Calculated properties

Ni3Ba4C18 (P-3m1, No. 164) by r2SCAN+rVV10 (remark: the magnetic order is undecided) → largest atomic magnetic moment 0.50 μB, saturation magnetization 0.03 T, absolute value of the spin polarization at E_F 11 %
Co3CeP2 (Pmm2, No. 25) by r²SCAN (remark: the magnetic order is undecided) → largest atomic magnetic moment 1.97 μB, saturation magnetization 0.22 T, absolute value of the spin polarization at E_F 3 %
Ni3TeO6 (Cc) by r2SCAN+U → largest atomic magnetic moment 1.70 μB, saturation magnetization 0.21 T, energy change from FM to the most stable non-FM ordering -19.7 meV per magnetic atom; vs experiment: Ni3TeO6 (R3): ordered moment = 2.03 μB (for Ni, neutron powder diffraction)
RhNi2Ti (P4/mmm, No. 123) by r²SCAN → largest atomic magnetic moment 0.42 μB, saturation magnetization 0.17 T, absolute value of the spin polarization at E_F 58 %, energy change from FM to the most stable non-FM ordering 23 meV per magnetic atom